PET-OMat-S+D3(BJ) (machine-learned potential) gives In2SeS (space group R3m) a volume of 28 Å³ per atom. GGA-PBE gives Fe2CoAu (space group P4/mmm) (-4.5% biaxial strain in the (110) plane) a density of states within about 0.2 eV of the Fermi level of 0.861 states/eV per atom, a mean Fermi velocity of 2.956 10⁵ m/s, a spin polarisation near the Fermi level of -63.52 %, a largest spin moment on one atom of 2.634 μB, an energy relative to the unstrained cell of 64.15 meV/atom and a mean in-plane stress, positive in tension of -19.09 GPa. Stillinger-Weber (force field) gives a 2D form of ordered MoSe0.5S1.5 (-1.6% biaxial strain in its plane) an energy relative to the unstrained cell of 6.331 meV/atom and a mean in-plane stress, positive in tension of -2.273 N/m. PBE+U predicts that Na2Zr2MnF14 (space group C2/m) has a formation energy of -3.4 eV per atom. GGA-PBEsol predicts that AgGaSe2 (space group P3m1) has a volume of 25 Å³ per atom. Experimentally, AgGaSe2 (I-42d) has a volume of 24.42 Å³/atom (diffraction). LDA predicts that SnGe7Si4 (space group P3m1) (+3% biaxial strain in the (0001) plane) has an energy relative to the unstrained cell of 21.30 meV/atom and a mean in-plane stress, positive in tension of 4.942 GPa. revPBE predicts that TlBiSe2 (space group R-3m) has a volume of 32 Å³ per atom. GGA-PBEsol predicts that Fe4PtNi3 (space group P4/mmm) has a formation energy of -0.1 eV per atom.